r2SCAN+SOC gives Y2C electride [R-3m] (+1.5% shear strain between [11-20] and [1-100]) a DOS within ~0.2 eV of E$_{F}$ of 0.771 states/eV per atom and an avg. Fermi velocity v$_{F}$ of 2.296 10⁵ m/s.

DFT-r2SCAN gives Pt$_{4}$Al$_{7}$Sn [No. 215] an E$_{f}$ of -0.90 eV per atom.

r2SCAN+D3(BJ) gives Hf$_{2}$SnS$_{2}$Se$_{4}$ [No. 156] (uniaxial [11$\bar{2}$0] strain of +2%) a V/N of 24.8 Å³/atom.

r2SCAN+rVV10 gives Cr$_{2}$In [No. 139] a V/N of 14.2 Å³/atom.

DFT-r2SCAN predicts that TlIn$_{4}$I$_{2}$Br$_{3}$ [No. 44] has an orientationally averaged effective hole mass (harmonic average) of 0.319 m_e, a Γ-point frequency of the computational cell's topmost phonon branch of 97.95 cm^-1 and a ΔH$_{mix}$ relative to TlIn$_{4}$I$_{5}$ (Immm) and TlIn$_{4}$Br$_{5}$ (Immm) of 7.748 meV per atom.

DFT-r2SCAN predicts that SrCa$_{2}$Te$_{3}$ [No. 164] (remark: without LO-TO splitting) has a highest-frequency Γ mode without LO–TO splitting of 217 cm^-1.

DFT-r2SCAN gives CuTaN2 [R-3m] a V/N of 10.7 Å³/atom. Measurements on it find a volume of 12.38 Å³/atom (293 K, diffraction).

DFT-r2SCAN predicts that TiPdGe [No. 189] has a V/N of 15.5 Å³/atom. In experiments on TiPdGe (P-62m), the volume is 15.52 Å³/atom (293 K, diffraction).

DFT-r2SCAN predicts that In$_{7}$P$_{6}$Sb [No. 160] ([1$\bar{1}$00]–[11$\bar{2}$0] shear strain: +3%) has an average distance from each atom to its closest neighbor of 2.572 Å, a minimum distance from P to its nearest neighbors of 2.541 Å and a maximum distance from P to its first-shell neighbors of 2.594 Å.

r2SCAN+D3(BJ)-ATM gives MgZnHgO3 [P2/m] an electron effective mass m* of 0.35 m_e.

BEEF-vdW predicts that In$_{3}$Au$_{3}$AlAs$_{7}$ [No. 160] has a DOS within ~0.4 eV of E$_{F}$ of 0.461 states/eV per atom.

OFR2 gives La2Rh3Ge [R-3m] (on the lattice of Y2Rh3Ge) a DOS within ~0.2 eV of E$_{F}$ of 0.488 states/eV per atom.